CdMg2Se2Te [#36], -3% axial strain in the [100] direction by DFT (r2SCAN) -> lattice constant a 12.74 Å, lattice constant b 7.630 Å, lattice constant c 7.138 Å, density 4.274 g/cm³, mean distance to the nearest neighbour 2.618 Å, shortest distance from Mg to its first shell of neighbours 2.569 Å
Ca2SrNSb [#123] by hybrid DFT (HSE06) -> lattice constant a 4.891 Å, lattice constant c 5.148 Å, density 4.094 g/cm³, mean distance to the nearest neighbour 2.674 Å
GaLaCaSi [#38] by DFT (r2SCAN) -> lattice constant a 4.094 Å, lattice constant b 4.557 Å, lattice constant c 11.15 Å, density 4.418 g/cm³, mean distance to the nearest neighbour 2.860 Å
ordered CdSe0.5Te0.5 [#115], -0.75% axial strain in the [001] direction by DFT (r2SCAN) -> lattice constant a 4.511 Å, lattice constant c 6.279 Å, density 5.607 g/cm³, mean distance to the nearest neighbour 2.717 Å, shortest distance from Te to its first shell of neighbours 2.813 Å, longest distance from Te to its first shell of neighbours 2.813 Å
orthorhombic SiS2, -1% axial strain in the [100] direction by HSE06+D3 -> lattice constant a 5.510 Å, lattice constant b 10.23 Å, lattice constant c 5.534 Å, density 1.963 g/cm³, mean distance to the nearest neighbour 2.125 Å, shortest distance from S to its first shell of neighbours 2.125 Å; vs experimental value: SiS2 (Ibam): a = 5.564 Å (structure determination, on the paper's own axes); unstrained SiS2 (orthorhombic, Ibam): density = 2.02 g/cm³
AgInSSe [Cc] by hybrid DFT (HSE06) -> lattice constant a 8.539 Å, lattice constant b 8.548 Å, lattice constant c 7.167 Å, density 5.234 g/cm³, mean distance to the nearest neighbour 2.530 Å, β of the conventional cell 126.0 °
ordered Hf0.5Ti0.5S2 [#164], biaxially strained by +2.4% in the (0001) plane by r2SCAN+D3(BJ) -> lattice constant a 3.607 Å, lattice constant c 11.41 Å, density 4.579 g/cm³, mean distance to the nearest neighbour 2.499 Å, shortest distance from Hf to its first shell of neighbours 2.531 Å, longest distance from Hf to its first shell of neighbours 2.531 Å
AlAgSe2 [#156] by hybrid DFT (HSE06) -> lattice constant a 3.722 Å, lattice constant c 7.146 Å, density 5.670 g/cm³, mean distance to the nearest neighbour 2.550 Å, mean distance from Al to its 6 nearest neighbours 2.565 Å; vs experimental value: AlAgSe2 (chalcopyrite, I-42d): density = 5.07 g/cm³ (X-ray)
Ni2YGe2 [#139] by DFT (r2SCAN) -> lattice constant a 4.037 Å, lattice constant c 9.754 Å, density 7.344 g/cm³, mean distance to the nearest neighbour 2.494 Å; vs experimental value: a = 4.043, c = 9.763 Å (CeAl2Ga2 type)
Ag2Au [#12], biaxially strained by -2.25% in the (001) plane by DFT (r2SCAN) -> lattice constant a 10.60 Å, lattice constant b 2.812 Å, lattice constant c 7.130 Å, density 13.39 g/cm³, mean distance to the nearest neighbour 2.812 Å, shortest distance from Ag to its first shell of neighbours 2.812 Å
HfSe3 [P21/m], +1.5% uniaxial strain along [010] by r2SCAN+D3(BJ) -> lattice constant a 5.385 Å, lattice constant b 3.780 Å, lattice constant c 9.419 Å, density 7.260 g/cm³, mean distance to the nearest neighbour 2.535 Å, shortest distance from Hf to its first shell of neighbours 2.717 Å; vs experimental value: HfSe3 (P21/m): a = 5.379 Å (295 K, powder X-ray diffraction, on the paper's own axes)
Sr5BaSSe3Te2 [#8] by hybrid DFT (HSE06) -> lattice constant a 19.89 Å, lattice constant b 4.537 Å, lattice constant c 9.115 Å, density 4.562 g/cm³, mean distance to the nearest neighbour 3.156 Å, β of the conventional cell 103.3 °